First-principles data

monoclinic Ag2ZnSiSSe3 (space group Cm, no. 8), +2.4% equibiaxial strain in (001), other strain components zero
functional: evGW0@r²SCAN
calculated VBM–CBM gap: 1.78 eV

tetragonal RhPt5 (space group P4/mmm, no. 123)
functional: PBEsol+DMFT
calculated VBM–CBM gap: 0.00 eV

BaZnIn (space group P-6m2)
functional: r²SCAN
volumetric mass density: 5.630 g cm⁻³
mean NN distance: 3.115 Å
a-axis lattice constant: 4.966 Å
length of lattice vector c: 4.385 Å
shortest In–X distance (X any atom): 2.867 Å

trigonal Ni2MoS2Se4 (space group P3m1, no. 156)
functional: r²SCAN+rVV10
volumetric mass density: 5.732 g cm⁻³
mean NN distance: 2.392 Å
a-axis lattice constant: 3.289 Å
length of lattice vector c: 18.35 Å
average nearest-neighbor distance at the 6-coordinate Ni site: 2.375 Å

C2H6Cd (space group P21/c)
functional: PET-OMat-S+D3(BJ) (machine-learned potential)
V/N: 10.2 A^3/atom
measured: volume 11.16 Å³/atom (150 K, diffraction)

orthorhombic LaYAl2O6 (space group Imm2, no. 44), +1.6% uniaxial deformation along [100]
functional: r²SCAN
longest Al–neighbour distance in the first coordination sphere: 1.916 Å
mean strain normal to the load axis: -0.328 %

tetragonal Pt2Zr2O (space group P4/mmm, no. 123)
functional: SevenNet-0 (machine-learned potential)
bulk modulus B: 286 GPa

rhombohedral Be2NiPdO6 (space group R3, no. 146)
functional: r²SCAN
V/N: 8.9 A^3/atom

orthorhombic Cu2GaBSe4 (space group Ama2, no. 40), with the lattice vectors of Cu2InBSe4
functional: LDA
DOS within ~0.4 eV of EF: 0.151 states/eV per atom

rock-salt NpP
functional: PET-OMat-S (machine-learned potential)
bulk modulus B: 64 GPa

Bi2WO6 (space group C2/m), -3% biaxial strain in the (100) plane, other dimensions held
functional: r²SCAN
mean NN distance: 2.030 Å
shortest center-to-vertex distance in the Bi coordination polyhedron: 2.263 Å
longest Bi–neighbour distance in the first coordination sphere: 2.623 Å

rhombohedral Cd4Be3S6Se (space group R3m, no. 160)
functional: r²SCAN
average electron effective mass: 0.26 mₑ

rhombohedral Ni3Ge4 (space group R-3m, no. 166)
functional: optB88-vdW
calculated VBM–CBM gap: 0.00 eV

V3Mo4 (space group R-3)
functional: OFR2
DOS within ~0.4 eV of EF: 0.749 states/eV per atom

tetragonal BaAl2NbO6 (space group I-42m, no. 121)
functional: AM05
DOS within ~0.2 eV of EF: 0.585 states/eV per atom

tetragonal ZrCrAl6 (space group P4/mmm, no. 123)
functional: optB88-vdW+SOC
DOS within ~0.2 eV of EF: 0.423 states/eV per atom
highest spin magnetic moment among all atomic sites: 1.810 μ_B
maximum magnitude of the site-projected orbital moment: 0.009 μ_B